Calculated properties

Experimentally, unstrained Nb4O5 (P42/nmc) has a = 6.651, c = 4.814 Å (diffraction). Nb4O5 (P42/nmc) (+2.4% biaxial strain in the (100) plane) was studied in DFT (r2SCAN), where its c equals 4.926 Å, its crystallographic density D_x equals 6.851 g/cm³, its ⟨d_NN⟩ equals 2.110 Å, its shortest O–X distance (X in the first shell) equals 2.092 Å, its distance from O to its farthest first-shell neighbor equals 2.222 Å and its lattice strain perpendicular to the (100) planes equals -2.165 %.